- ordered PdGe0.5Si0.5 (Pmc2_1, #26), keeping the Ni2GeSi lattice: revTPSS mean density of states in a window of roughly ±0.2 eV centred on EF 0.226 states/eV per atom
- CuSr (R-3m, #166): SCAN mean density of states in a window of roughly ±0.2 eV centred on EF 0.543 states/eV per atom, Fermi-surface average of vF 5.322 10⁵ m/s
- Ni3Co3Ga2 (Pmmm), +3.6% biaxial strain in the (001) plane: LDA mean density of states in a window of roughly ±0.2 eV centred on EF 1.170 states/eV per atom, spin polarization ratio near the Fermi energy -79.47 %, largest on-site spin moment 1.466 Bohr magnetons
- AuIr2Zr (P4/mmm, #123), +2% uniaxial deformation along [001]: revTPSS mean density of states in a window of roughly ±0.2 eV centred on EF 0.783 states/eV per atom, Fermi-surface average of vF 3.263 10⁵ m/s
- Al4Ni2AgPt (Amm2, #38), keeping the PtCoNi2Al4 lattice: r2SCAN mean density of states in a window of roughly ±0.2 eV centred on EF 0.273 states/eV per atom
- MoTiNbTe6 (P3m1, #156): HSE06 mean density of states in a window of roughly ±0.2 eV centred on EF 0.339 states/eV per atom
- FeGe2 (I4/mcm), +3% uniaxial strain along [100]: PBEsol (remark: doubtful: the average over energy may be far from the value at the Fermi level itself, and can even change the other way) mean density of states in a window of roughly ±0.2 eV centred on EF 0.480 states/eV per atom
- PdAuIn3 (P2/m): N12 mean density of states in a window of roughly ±0.2 eV centred on EF 0.294 states/eV per atom
- Cr2Sc2CSi2 (C2/m, #12), +3% [001] uniaxial strain, lateral dimensions fixed: PBEsol mean density of states in a window of roughly ±0.2 eV centred on EF 0.403 states/eV per atom, energy relative to the unstrained structure 8.794 meV per atom, σ_uniaxial (tensile > 0) 6.647 GPa
- AlB2-type MnB2: r2SCAN+SOC (remark: not the ground state) mean density of states in a window of roughly ±0.2 eV centred on EF 0.407 states/eV per atom, largest on-site spin moment 2.925 Bohr magnetons, max. abs. orbital moment on a single atom 0.005 Bohr magnetons [experiment: ordered moment = 2.6 μB (powder, for Mn, neutron diffraction)]
- ReSn2S3Se3 (Cm, #8): rev-vdW-DF2 mean density of states in a window of roughly ±0.2 eV centred on EF 0.235 states/eV per atom
- epsilon-Fe, +2.4% [11-20]/[1-100] shear strain: MN12-SX (remark: doubtful: the differences between the cells may be largely numerical noise or rounding) mean density of states in a window of roughly ±0.2 eV centred on EF 0.730 states/eV per atom, Fermi-surface average of vF 6.203 10⁵ m/s
- Ni7Mn (I4/mmm, #139): PBEsol mean density of states in a window of roughly ±0.2 eV centred on EF 1.319 states/eV per atom, spin polarization ratio near the Fermi energy -47.44 %, largest on-site spin moment 3.129 Bohr magnetons
- anti-CdCl2-type Y2C, +3.6% [0001]/[11-20] shear strain: revTPSS mean density of states in a window of roughly ±0.2 eV centred on EF 0.904 states/eV per atom, Fermi-surface average of vF 2.087 10⁵ m/s
- Heusler Au2MnIn, keeping the MgMnAu2 lattice: WC mean density of states in a window of roughly ±0.2 eV centred on EF 0.380 states/eV per atom, Fermi-surface average of vF 8.367 10⁵ m/s, spin polarization ratio near the Fermi energy -23.30 %, largest on-site spin moment 3.614 Bohr magnetons
- Sc4S3 (Cmmm, #65), -1.5% equibiaxial strain in (001): PBEsol mean density of states in a window of roughly ±0.2 eV centred on EF 0.453 states/eV per atom, energy relative to the unstrained structure 5.132 meV per atom, mean in-plane stress (negative in compression) -2.835 GPa
- PtTe (P6_3/mmc, #194): LDA mean density of states in a window of roughly ±0.2 eV centred on EF 0.558 states/eV per atom, Fermi-surface average of vF 6.578 10⁵ m/s
- BiGa2Sr2 (Cmmm, #65), +3% equibiaxial strain in (001): MS0 mean density of states in a window of roughly ±0.2 eV centred on EF 0.582 states/eV per atom
- GaRuCr (P3m1, #156): rMGGAC (remark: doubtful) mean density of states in a window of roughly ±0.2 eV centred on EF 0.670 states/eV per atom, spin polarization ratio near the Fermi energy -53.50 %, largest on-site spin moment 3.330 Bohr magnetons
- Ir4FeSr2Ge3 (P-4m2, #115), keeping the Ca2FeIr4Ge3 lattice: v2-sregTM mean density of states in a window of roughly ±0.2 eV centred on EF 0.562 states/eV per atom, spin polarization ratio near the Fermi energy -33.58 %, largest on-site spin moment 2.860 Bohr magnetons
- NiCo4Mn (P2/m, #10), keeping the MnCo4Pd lattice: r2SCAN mean density of states in a window of roughly ±0.2 eV centred on EF 0.666 states/eV per atom, spin polarization ratio near the Fermi energy -57.86 %, largest on-site spin moment 3.711 Bohr magnetons
- Ga4Rh2Sc (R-3m, #166): rVV10 mean density of states in a window of roughly ±0.2 eV centred on EF 0.522 states/eV per atom
- Zr2Hf2O (P4/mmm, #123): r2SCAN mean density of states in a window of roughly ±0.2 eV centred on EF 0.681 states/eV per atom, Voigt–Reuss–Hill shear modulus 79.07 GPa, isotropic Young's modulus in the Voigt–Reuss–Hill (VRH) scheme 199.5 GPa, elastic tensor component C11 219.4 GPa, elastic tensor component C12 92.02 GPa, elastic tensor component C13 104.6 GPa
- YGdP2 (R-3m, #166), +2.4% equibiaxial strain in (0001): r2SCAN mean density of states in a window of roughly ±0.2 eV centred on EF 0.075 states/eV per atom, spin polarization ratio near the Fermi energy 32.75 %, largest on-site spin moment 6.790 Bohr magnetons